In2GaAs2Sb (Cm) by AM05 => theoretical energy gap 0.0 eV
CuCd2GaTe4 (I-42m) by GGA-PBEsol => theoretical energy gap 0.3 eV
arsenopyrite-type iridium pernitride, +1.2% equibiaxial strain in (010) by GGA-PBEsol => theoretical energy gap 0.3 eV
AgCu2PS4 (Pmn21), -1.6% equibiaxial strain in (001) by mBEEF => theoretical energy gap 1.7 eV
Ga3Al2N4P (Cm), (010) biaxial strain, ε_∥ = +2%, ε_⊥ = 0 by GGA-PBEsol => theoretical energy gap 0.0 eV
zircon scandium vanadate, P = 2 GPa by GLLB-SC => theoretical energy gap 4.7 eV [experiment: ScVO4 (I41/amd) at ambient pressure: optical gap 3.49 eV (77 K, lowest band of the luminescence excitation spectrum)]
Sr2CuGa (R3m) by HISS => theoretical energy gap 0.0 eV
MgScCuSn (F-43m) by BLYP => theoretical energy gap 0.0 eV